DFT results

formula	symmetry	system	lab value	method	remark	result
LaYCu2O4	P2/m	-	-	PBEsol	doubtful: it relaxed to a cell whose proportions differ from the given one's by over 8%	harmonic mean of the directional hole effective masses 1.825 m0; modulus of rigidity (Hill average) 30.68 GPa; polycrystalline Young's modulus (Hill) 84.74 GPa; ω_max(Γ) of the simulation cell 666.9 1/cm; E_mix (ref. LaCuO2 and YCuO2, both R-3m) 15.60 meV per atom; Poisson's ratio ν_H in the Hill approximation 0.381
wurtzite ZnTe	P63mc	-	ZnTe (F-43m): thermal conductivity = 0.18 W/(cm K), or 18 W/(m K) (300 K, lattice part)	PBEsol	-	lowest optical phonon frequency at Γ (imaginary shown as negative) 44.23 1/cm; κ_l,avg (300 K) 16.89 W m-1 K-1; phonon thermal conductivity perpendicular to the c-axis at room temperature 16.77 W m-1 K-1; lattice thermal conductivity (κ_xx + κ_yy + κ_zz)/3 at room temperature with one isotope per element 17.52 W m-1 K-1
ω-titanium	-	-	Ti (P63/mmc): volume = 17.66 Å³/atom (diffraction)	MEAM (force field)	-	mean atomic volume 17.5 Å3/atom
NbSe (niobium monoselenide)	Pm-3m	-	-	MS2	-	mean atomic volume 21.2 Å3/atom
D022 titanium trialuminide	-	at a pressure of 6 GPa	-	r²SCAN	-	electronic DOS in a window of about ±0.2 eV centered on the Fermi energy 0.388 states/eV per atom; average Fermi velocity 5.100 10⁵ m/s
Y3Cu2Au	P-3m1	-	-	LDA	-	electronic DOS in a window of about ±0.4 eV centered on the Fermi energy 0.697 states/eV per atom
body-centered tetragonal indium metal	-	uniaxially strained by +1.2% along [100]	-	PBE+D3	doubtful: the k-mesh, or the interpolation on it, may be too coarse	elastic strain energy -0.174 meV per atom; stress along the uniaxial loading direction (positive for tension) 0.045 GPa
Ga2AlAs3	I-4m2	uniaxially strained by +0.75% along [100]	-	PBEsol	-	mean atomic volume 23.1 Å3/atom
Os	P63/mmc	-	-	PBE	-	electronic DOS in a window of about ±0.2 eV centered on the Fermi energy 0.613 states/eV per atom; average Fermi velocity 7.734 10⁵ m/s
WCo2Al	P4/mmm	-	-	r²SCAN	-	direction-averaged resistivity scaling figure of merit (ρ_0λ) 13.28 10⁻¹⁶ Ω m²; ab-plane ρ × λ 12.66 10⁻¹⁶ Ω m²; c-axis resistivity–mean free path product 14.73 10⁻¹⁶ Ω m²; Poisson's ratio ν_H in the Hill approximation 0.244; v_L (polycrystal) 6.331 km/s; isotropic aggregate V_S 3.683 km/s
Al (aluminium)	Fm-3m	-	C44 = 28.5 GPa (single crystal, 293 K, ultrasonic), Poisson's ratio = 0.33 (>99.5% pure), longitudinal speed of sound = 6.4 km/s (plate (bulk) velocity), transverse speed of sound = 3.08 km/s (polycrystal, 293 K), Debye temperature = 420 K (approximate value)	LDA	-	C44 37.59 GPa; Poisson's ratio ν_H in the Hill approximation 0.322; v_L (polycrystal) 6.774 km/s; isotropic aggregate V_S 3.470 km/s; elastic-constant Debye temperature T_D 461.2 K
zinc-blende CdTe	F-43m	+1% biaxial strain in the (001) plane	-	Stillinger-Weber (force field)	-	elastic strain energy 1.308 meV per atom; average in-plane stress (tensile positive) 0.611 GPa